PdAsSe (P2_13) (fixed NiAsSe cell) was studied in LDA, where its DOS within ~0.4 eV of E_F equals 0.400 states/eV per atom.
Within PBEsol, omega-phase Zr is found to have an elastic stiffness c13 of 51.07 GPa, an elastic stiffness c33 of 205.7 GPa, an elastic stiffness c44 of 32.83 GPa, a Poisson's ratio (Hill) of 0.306, a polycrystalline longitudinal elastic wave velocity v_l of 4.883 km/s and an aggregate shear-wave velocity V_S of 2.584 km/s. Experimentally, it has a Poisson's ratio of 0.311 (ultrasonic velocities), a longitudinal speed of sound of 4.996 km/s (polycrystal, ultrasonic interferometry at about 7-11 GPa) and a transverse speed of sound of 2.616 km/s (polycrystal, ultrasonic interferometry at about 7-11 GPa).
InGa3Sb4 (P-4m2) was studied in LAK, where its mean atomic volume equals 32.4 A^3/atom.
Within AM05, Mg4PbGe (P4/mmm) is found to have an energy of mixing ΔE_mix (reference states: Mg2Pb and Mg2Ge, both in space group Fm-3m) of 22.92 meV/atom.
Within PBEsol, beta1-Cu3Al (Fm-3m) (+0.8% biaxial strain in the (001) plane) is found to have a DOS within ~0.2 eV of E_F of 0.265 states/eV per atom, a mean Fermi speed of 11.81 10⁵ m/s, a free-carrier plasma energy averaged over all directions of 9.129 eV, a Drude ħω_p (ab-plane component) of 9.137 eV, a ħω_p,c of 9.113 eV and an orientationally averaged ρλ figure of merit of 7.090 10⁻¹⁶ Ω m².
Within PBEsol, RuPd3 (Pm-3m) is found to have an incompressibility of 238 GPa.
tetragonal rutile SnO2 (starting from the rutile prototype) was studied in HSE06, where its computed electronic band gap equals 2.36 eV. Experiment gives it a band gap of 3.8 eV (rutile, powder, UV-vis-NIR diffuse reflectance).
Within PBEsol, ζ′-Au5Sn (uniaxially strained by +1.6% along [0001]) is found to have an average Poisson strain of -0.536 %.
Within PBEsol, Sr2NCl (R-3m) is found to have a mean atomic volume of 22.3 A^3/atom. As measured, Sr2NCl (R-3m) has a volume of 22.81 Å³/atom (diffraction).
elpasolite Cs2NaYF6 (Fm-3m) was studied in PBE, where its electron effective mass equals 0.46 m₀.
Within PBEsol, Sc4SeS3 (Pm-3m) is found to have a mean atomic volume of 17.7 A^3/atom.
In2GaAs3 (P-3m1) was studied in PET-OMAD-S (machine-learned potential), where its mean atomic volume equals 21.2 A^3/atom.